DFT results

Mo2SeS3, sheet, -2.4% uniaxial strain along a shortest lattice vector / DFT (PBE) / electron band mass: 0.60 m0
rhombohedral V2Ag4GaSi [R-3m] / DFT (PBE) / near-Fermi-level density of states (DOS, window half-width ≈ 0.2 eV): 0.927 states/eV per atom / spin polarization near E_F: 64.80 % / maximum atom-resolved spin moment: 2.120 μB
orthorhombic ordered W0.25Mo0.75S2 [Imm2], ε_biax = +1.2% in the (010) plane / MACE-MPA-0+D3(BJ) (machine-learned potential) / E_strain: 5.501 meV/atom / ⟨σ_∥⟩ (tension positive): 3.998 GPa
monoclinic CoNi3GeSi3 [Pm], ε_biax = +2% in the (010) plane / r2SCAN+rVV10 / near-Fermi-level density of states (DOS, window half-width ≈ 0.2 eV): 0.283 states/eV per atom
delta-Ni2Al3 / EAM (force field) / lowest zone-center optical phonon frequency (negative if imaginary): 110.0 cm^-1
trigonal TaWS3Se [P3m1] / DFT (r2SCAN) / calculated band gap: 0.00 eV
tetragonal AlNbO4 [P-4m2] / MACE-MPA-0 (machine-learned potential) / elastic constant C11: 332.0 GPa / elastic constant C12: 256.9 GPa / elastic constant C13: 78.19 GPa / elastic constant C33: 265.1 GPa / elastic constant C44: -423.4 GPa
NiAs-type PtBi, P = 3 GPa / PET-OMAD-S (machine-learned potential) / V/N: 22.0 A^3/atom; vs measured: PtBi (P63/mmc) at ambient pressure: volume = 22.13 Å³/atom (diffraction)
ordered Zn0.75Cd0.25Br2, nanosheet / hybrid DFT (HSE06) / IP: 7.88 eV
In2Cu [Fm-3m], at 20 GPa / optB88-vdW / V/N: 17.9 A^3/atom
rhombohedral BaB2ZrO6 [R-3], ε_biax = -2% in the (0001) plane / PW91 (remark: doubtful) / electron band mass: 2.07 m0
monoclinic ordered Sc0.5Al0.5N [Cm], (010)-plane biaxial strain: -1.5%, cell clamped out of plane / SCAN / calculated band gap: 3.67 eV
rhombohedral Gd2SeP [R-3m], ε_biax = +1.5% in the (0001) plane / DFT (PBEsol) (remark: doubtful) / near-Fermi-level density of states (DOS, window half-width ≈ 0.2 eV): 0.559 states/eV per atom
inverse spinel Mg2SnO4 [Imma] / DFT (PBE) (remark: doubtful) / reciprocal of the direction-averaged inverse hole effective mass: 2.117 m0
rock salt PbTe / DFT (r2SCAN) / V/N: 34.7 A^3/atom; vs measured: volume = 33.61 Å³/atom (298 K, diffraction)
rhombohedral PtAuIn2Ge2 [R-3m] / DFT (r2SCAN) / near-Fermi-level density of states (DOS, window half-width ≈ 0.2 eV): 0.376 states/eV per atom